Computed values

* AlTaO4 [C2/c], at 3 GPa: PBEsol enthalpy relative to the P-4m2 structure -158.3 meV/atom
* GeBiSbTe4 [I-4m2]: PBE lattice constant a 6.168 Å, lattice constant c 12.26 Å, density 6.509 g/cm³, mean distance to the nearest neighbour 3.030 Å
* strontium titanium niobium oxide (Sr2TiNbO6) [P4/mmm], -3% uniaxial strain along [100]: PBEsol density of states within about 0.2 eV of the Fermi level 0.185 states/eV per atom, energy relative to the unstrained cell 13.11 meV/atom, uniaxial stress, positive in tension -11.58 GPa
* Mg2TiSiO6 [R3], +3% uniaxial strain along [0001]: WC (remark: doubtful: it includes the strain energy of another functional's geometry) energy relative to the unstrained cell 11.90 meV/atom
* KNiP3O9 [R3]: revTPSS net moment 0.14 μB/atom
* hexagonal diamond Sn [P63/mmc]: GFN1-xTB (tight binding) shear modulus (Hill average) 20.52 GPa, Young's modulus (Hill average) 55.05 GPa, elastic constant C11 87.81 GPa, elastic constant C12 46.77 GPa, elastic constant C13 39.21 GPa, elastic constant C33 94.26 GPa; vs lab value: Sn (I41/amd): shear modulus 21 GPa (polycrystal, rolled); Sn (β, I41/amd): Young's modulus 50 GPa
* PtCoGeSi [P4mm]: PET-OMat-S (machine-learned potential) volume 13.9 Å³/atom
* rutile nickel fluoride, +1.6% biaxial strain in the (001) plane, other dimensions held: PBEsol mean distance to the nearest neighbour 2.007 Å, shortest distance from F to its first shell of neighbours 2.007 Å, longest distance from F to its first shell of neighbours 2.017 Å
* ordered W0.75Mo0.25S2 [Imm2], -1.5% uniaxial strain along [100]: GFN1-xTB (tight binding) energy relative to the unstrained cell 2.277 meV/atom, uniaxial stress, positive in tension -2.900 GPa
* zinc tin oxide (ZnSn5O6), 2D sheet: PBE0@PBE calculated band gap 4.22 eV
* titanium niobium vanadium silicide (Ti2NbVSi4) [Pmmm], +1.5% biaxial strain in the (001) plane: PET-MAD-S 1.6 (machine-learned potential) energy relative to the unstrained cell 3.322 meV/atom, mean in-plane stress, positive in tension 2.446 GPa
* cubic rubidium sulfide, -1% biaxial strain in the (001) plane: PBE calculated smallest direct gap 2.384 eV
* Ga2AlPAs2 [C2], +2.25% biaxial strain in the (001) plane: GFN1-xTB (tight binding) volume 23.2 Å³/atom
* lutetium manganese phosphide (LuMn4P12) [Im-3]: PBE lattice constant a 7.904 Å
* Zn2La intermetallic [Fd-3m]: PBE volume 21.4 Å³/atom; vs lab value: Zn2La (Imma): volume 23.00 Å³/atom (diffraction)
* ordered Ba0.5Sr0.5O10 [P422], -2% uniaxial strain along [110]: PBE+D3(BJ) volume 13.5 Å³/atom
* Zn5HgSe2Te4 [P3m1]: PBE density 5.772 g/cm³, mean distance to the nearest neighbour 2.606 Å, lattice constant a 4.311 Å, lattice constant c 21.38 Å, mean distance from the Zn site to its 4 nearest neighbours 2.625 Å
* CoRu3Si4 [Pm], +1.5% uniaxial strain along [100]: CHGNet 0.3.0 (machine-learned potential) volume 13.1 Å³/atom
* WSSe [Cm], -0.8% biaxial strain in the (100) plane: PBE+D3(BJ) longest distance from W to its first shell of neighbours 2.533 Å, strain normal to the (100) plane 0.303 %
* h-tungsten trioxide [P6/mmm], at 15 GPa: SevenNet-0 (machine-learned potential) volume 14.5 Å³/atom; vs lab value: WO3 (P6/mmm) at ambient pressure: volume 14.99 Å³/atom (diffraction)
* silver lithium copper sulfide (AgLiCuS2) [I-4m2]: SevenNet-0 (machine-learned potential) (remark: without LO-TO splitting) top optical phonon 463 cm-1
* SrPbTiSnO6 [Pmm2], -3% biaxial strain in the (001) plane: MACE-MPA-0 (machine-learned potential) energy relative to the unstrained cell 18.48 meV/atom, mean in-plane stress, positive in tension -5.590 GPa
* lithium oxide (LiO8) [C2/m], -1% biaxial strain in the (001) plane: LDA calculated band gap 0.00 eV
* VPtSSe3 [P3m1], -1.5% biaxial strain in the (0001) plane: PBE+D3(BJ) net moment 0.20 μB/atom
* SrMn2As2 [P-3m1], spins alternating (11-20) planes: HSE06 calculated band gap 0.99 eV
* CdPbS2 [P-4m2]: BLYP lowest optical phonon at the zone centre (negative if imaginary) 47.19 cm⁻¹
* AlBAs2 [Cmm2]: LDA calculated band gap 0.00 eV
* ordered FeS0.5Se0.5 [P4/nmm], -3% biaxial strain in the (001) plane: rev-vdW-DF2 (remark: doubtful) calculated band gap 0.00 eV
* FeCo2Pt [P2/m], +2.25% shear strain between [010] and [100]: revTPSS net moment 1.64 μB/atom
* MnAu intermetallic [C2/m]: PBEsol lattice constant a 4.837 Å, lattice constant b 2.933 Å, lattice constant c 4.687 Å, density 13.40 g/cm³, mean distance to the nearest neighbour 2.728 Å, β of the conventional cell 110.1 °
* gallium aluminum arsenide (GaAl5As6) [Pmm2]: PBE calculated band gap 1.47 eV
* lithium tantalum oxide (Li5TaO5) [C2/m], +1.5% uniaxial strain along [100]: vdW-DF-cx energy relative to the unstrained cell 1.011 meV/atom, uniaxial stress, positive in tension 2.150 GPa